DFT results

Task: estimate the GGA-PBEsol result for Rh2Cu7 (P-31m).
Answer: formation energy per atom 0.02 eV per atom

Experiment gives WS2 (R3m) a volume of 17.74 Å³/atom (diffraction).
Task: estimate the rev-vdW-DF2 result for WS$_{2}$ (tungsten(IV) sulfide) (P$\bar{6}$m2, No. 187).
Answer: cell volume per atom 18.5 Å³ per atom

Task: estimate the HSE06 hybrid DFT result for La$_{2}$PtNi$_{3}$ (R$\bar{3}$m, No. 166) (on the lattice of Ca2PtNi3).
Answer: C$_{33}$ 227.3 GPa, C$_{44}$ 44.18 GPa, ν$_{H}$ 0.364, longitudinal wave speed c$_{L}$ in a polycrystal 4.500 km/s, polycrystalline transverse sound velocity 2.078 km/s and Θ$_{D}$ (elastic) 276.0 K

Task: estimate the SOGGA result for Ti3Re8Al (P3m1) (+3% biaxial strain in the (0001) plane) (remark: doubtful: the average over energy may be far from the value at the Fermi level itself, and can even change the other way).
Answer: DOS near E$_{F}$ (about ±0.4 eV) 0.852 states/eV per atom

Q: What does PET-OMat-S (machine-learned potential) give for MnAl$_{2}$ (P4/mmm, No. 123) (on the lattice of MnGa2)?
A: The C$_{44}$ is 61.43 GPa, the ν$_{H}$ is 0.222, the longitudinal wave speed c$_{L}$ in a polycrystal is 6.998 km/s, the polycrystalline transverse sound velocity is 4.185 km/s and the Θ$_{D}$ (elastic) is 545.8 K.

Q: What does optB88-vdW give for Ga$_{7}$AlSe$_{5}$S$_{3}$ (P3m1, No. 156)?
A: The computed energy gap is 1.25 eV.

When SrHgGeSe4 (Ama2) at ambient pressure is measured, the band gap is 2.42 eV (powder).
Q: What does GGA-PBEsol give for SrHgGeSe$_{4}$ (Ama2, No. 40) (at 3 GPa)?
A: The computed direct gap E$_{g}$,dir is 0.866 eV.

Q: What does PET-MAD-S 1.6+D3(BJ) (machine-learned potential) give for AlNbF8 (Amm2)?
A: The formation energy per atom is -3.42 eV per atom.

Q: What does GGA-PBEsol give for ZrTi$_{3}$Bi$_{2}$P$_{2}$ (P3m1, No. 156)?
A: The cell volume per atom is 19.0 Å³ per atom.

Q: What does r2SCAN meta-GGA give for zinc aluminate spinel (+3% shear strain between [001] and [110])?
A: The electron effective mass is 0.37 m_0.

Task: estimate the PET-MAD-S 1.6 (machine-learned potential) result for Pd2TeSeS2 (P1) (ordering with P1 symmetry, 67% of pairs unlike) (remark: doubtful: it relaxed to a cell whose proportions differ from the given one's by over 8%).
Answer: cell volume per atom 23.4 Å³ per atom

Task: estimate the r2SCAN meta-GGA result for La$_{2}$Pd$_{4}$GeSb$_{3}$ (P$\bar{4}$m2, No. 115) (remark: doubtful).
Answer: DOS near E$_{F}$ (about ±0.2 eV) 0.367 states/eV per atom

Task: estimate the MACE-MPA-0 (machine-learned potential) result for Fe2PtNi9 (P4/mmm).
Answer: C$_{44}$ 128.1 GPa, ν$_{H}$ 0.301, longitudinal wave speed c$_{L}$ in a polycrystal 5.842 km/s, polycrystalline transverse sound velocity 3.117 km/s and Θ$_{D}$ (elastic) 458.8 K

Experiment gives MoSe2 (P63/mmc) an electron mass of 0.8 m_e (monolayer).
Task: estimate the DFT-LDA result for 3R-MoSe2 (R3m) (-1% uniaxial strain along [0001]).
Answer: electron effective mass 0.56 m_0

Q: What does HISS give for CsFeI3 (P63/mmc) (spins alternating (0001) planes) (remark: doubtful: it includes the strain energy of another functional's geometry)?
A: The relative energy vs. the run started from ferromagnetic order is -13.24 meV per Fe atom.

Q: What does GGA-PBEsol give for FePd6Sb (P4/mmm) (+1.5% biaxial strain in the (001) plane)?
A: The DOS near E$_{F}$ (about ±0.2 eV) is 0.664 states/eV per atom, the spin polarisation of the electronic states near the Fermi level is -38.78 %, the maximum site-projected spin moment is 3.441 Bohr magnetons, the E$_{strained}$ − E$_{unstrained}$ is 3.900 meV atom⁻¹ and the mean in-plane stress σ$_{∥}$ (positive = tensile) is 2.726 GPa.